Simulation summary

formula  symmetry  case  functional  magnetic moment [μB/atom]  lab value
Ag2CrO2  P-3m1  -  PBEsol+U  0.55  -
CrNiP  P-62m  -  HSE  1.03  CrNiP (Pnma): saturation moment per atom 0.272 μB (polycrystal, 4.2 K, SQUID magnetometry)
ZrWCoSi2  I-4m2  +3% biaxial strain in the (110) plane, other dimensions held  r²SCAN  0.48  -
V3Ga  Pm-3n  cell parameters taken from Nb3Ga  r²SCAN  0.59  -
Zn5NiO6  C2/m  -  r²SCAN  0.17  -
Ni3In  Pm-3m  +2% uniaxial strain along [110], other dimensions held  r²SCAN  0.24  -
CrGaV2O8  C2/m  -  HSE  0.25  -
BaMnAs  P4/nmm  -  LDA (VWN)  0.62  -
Fe2As  P4/nmm  -  r²SCAN  1.83  -
Nb2Mn3Ge  R-3m  -  BLYP  0.53  -
Pt2Fe7  P-31m  -  LAK  2.35  -
Sr2MnO2Cl2  I4/mmm  under uniaxial strain of +1.6% in the [001] direction, other dimensions fixed  PBEsol+SOC  0.66  -